| formula | symmetry | system | functional | result | measured |
|---|---|---|---|---|---|
| Ni2ZrCoSi4 | Pmm2, orthorhombic | - | DFT (r2SCAN) | DOS within ~0.2 eV of E_F 0.471 states/eV per atom | - |
| Pd7Fe | Fm-3m, cubic | (110) biaxial strain, ε = +1.5% | hybrid DFT (HSE06) | DOS within ~0.2 eV of E_F 0.468 states/eV per atom; spin polarization around the Fermi energy -63.10 %; maximum site-projected spin moment 3.835 μB | - |
| ZrSn3O | Pm-3m, cubic | - | DFT (r2SCAN) | volume per atom 20.4 Å^3/atom | - |
| Nb3Al | Immm, orthorhombic | - | RPA@r2SCAN | heat of formation -0.13 eV per atom | Nb3Al (Pm-3n): formation enthalpy = -77 kJ/mol (powder, 298 K, Knudsen effusion vapour pressure) |